Simulation summary

Calculations on orthorhombic HfSeH₂ (space group Pmn2₁, no. 31) (+2% uniaxial deformation along [100], cell otherwise fixed) with r2SCAN yield a lowest zone-centre optic mode frequency (negative when imaginary) of 54.73 cm⁻¹.

Calculations on rhombohedral ZnZrF₆ (space group R3̄, no. 148) with DD-r2SCANH+SOC yield a calculated minimum direct energy gap of 12.36 eV.

Calculations on cubic TaNb₆Pd (space group Pm3̄, no. 200) with r2SCAN (remark: doubtful) yield an electron-phonon resistivity at 300 K of 171.0 uOhm cm.

With r2SCAN+D3(BJ)-ATM, we obtain for rhombohedral Mg₅S₂SeTe₂ (space group R3m, no. 160) a calculated band gap Eg of 2.16 eV.

With evGW@r2SCAN, we obtain for GaS (space group R-3m) (-1.5% uniaxial strain along [0001], other dimensions held) a calculated minimum direct energy gap of 3.180 eV. Experiment gives GaS (3-layer polytype, R-3m) a band gap of 2.55 eV (film, room-temperature photoluminescence).

Calculations on orthorhombic HfScSi (space group Ima2, no. 46) with r2SCAN yield a lowest zone-centre optic mode frequency (negative when imaginary) of 99.27 cm⁻¹.

With PET-OMat-S (machine-learned potential), we obtain for monoclinic K₃MgCdBiO₆ (space group C2, no. 5) a bulk elastic modulus of 75 GPa.

Calculations on tetragonal Ni₅SbTe₂ (space group I4/mmm, no. 139) (8 GPa) with LDA yield a mean atomic volume of 14.7 Å³ per atom.

With PBEsol+DMFT, we obtain for orthorhombic AuCrO₂ (space group Cmcm, no. 63) a largest persistent d-electron local moment in the paramagnet of 2.887 μ_B and a maximum instantaneous local moment of a d shell of 3.037 μ_B.

Calculations on monoclinic In₃AlN₂As₂ (space group Cm, no. 8) with LDA yield an electronic density of states near the Fermi level (within about 0.2 eV) of 0.069 states/eV per atom.

With DSH, we obtain for monoclinic GaAl₂B₂N₅ (space group Cm, no. 8) a calculated band gap Eg of 5.04 eV.

With HSE06, we obtain for orthorhombic VWP₂ (space group Imm2, no. 44) a calculated band gap Eg of 0.00 eV.

Calculations on tetragonal KN₃ (space group I4/mcm, no. 140) (uniaxial [100] strain of -3%) with evGW0@PBEsol yield a calculated band gap Eg of 7.38 eV.

With PBEsol, we obtain for tetragonal CaCuRuGe₂ (space group I4̄m2, no. 119) (remark: without LO-TO splitting) a highest optical phonon frequency at Γ of 261 cm⁻¹.

With HSE06, we obtain for tetragonal NbFeNiGa (space group I4̄m2, no. 119) a calculated band gap Eg of 0.00 eV.

With SevenNet-0 (machine-learned potential), we obtain for tetragonal CaLa₂Cd₃ (space group P4/mmm, no. 123) a modulus of rigidity (Hill average) of 9.82 GPa, a modulus of elasticity (Hill average) of 27.06 GPa, a second-order elastic constant C11 of 44.05 GPa, a second-order elastic constant C12 of 34.90 GPa, a second-order elastic constant C13 of 33.05 GPa and a second-order elastic constant C33 of 43.48 GPa.

With EAM (force field), we obtain for hexagonal Ti₂AgNiAl₂ (space group P6̄m2, no. 187) a second-order elastic constant C44 of 12.24 GPa, a Poisson's ratio (Voigt–Reuss–Hill average) of 0.379, an isotropic aggregate VP of 4.658 km s⁻¹, a speed of sound (shear waves, polycrystal) of 2.054 km s⁻¹ and a Debye temperature ΘD from the average sound velocity of 269.0 K.

With HSE06, we obtain for monoclinic ordered Cd₀.₅Zn₀.₅Se (space group Cm, no. 8) (remark: without LO-TO splitting) a highest optical phonon frequency at Γ of 208 cm⁻¹.

With HSE06+D3(BJ), we obtain for monoclinic Ga₂Se₂S (space group Cm, no. 8) a calculated band gap Eg of 1.90 eV.

Calculations on orthorhombic Au₂Cd (space group Immm, no. 71) with BEEF-vdW yield a lowest zone-centre optic mode frequency (negative when imaginary) of 57.94 cm⁻¹.

With PBEsol, we obtain for orthorhombic MgZr₃N (space group Pmmm, no. 47) (biaxially strained by -1.2% in the (100) plane) (remark: without LO-TO splitting) a highest optical phonon frequency at Γ of 610 cm⁻¹.

Calculations on Mg4ZnSe2Te3 (space group R3m) with PET-OMat-S (machine-learned potential) yield a mean atomic volume of 30.6 Å³ per atom.

With r2SCAN, we obtain for Sc6Sn2N (space group Fm-3m) an electronic density of states near the Fermi level (within about 0.2 eV) of 1.065 states/eV per atom, a modulus of rigidity (Hill average) of 41.10 GPa, a modulus of elasticity (Hill average) of 106.4 GPa, a second-order elastic constant C11 of 118.6 GPa, a second-order elastic constant C12 of 70.03 GPa and a second-order elastic constant C44 of 58.43 GPa.

With MACE-MPA-0 (machine-learned potential), we obtain for ZnAl2HfO6 (space group R3) a bulk elastic modulus of 171 GPa.